DFT results

Ni<sub>6</sub>Ga<sub>2</sub>In (No. 12) | HSE06 | average DOS within approximately ±0.2 eV of the Fermi level: 0.412 states/eV per atom
cubic zinc dioxide, -1.5% strain applied along the [111] axis | HSE06 | theoretical E<sub>gap</sub>: 4.47 eV; vs experimental value: ZnO2 (Pa-3): band gap = 4.6 eV (nanostructure, optical absorption)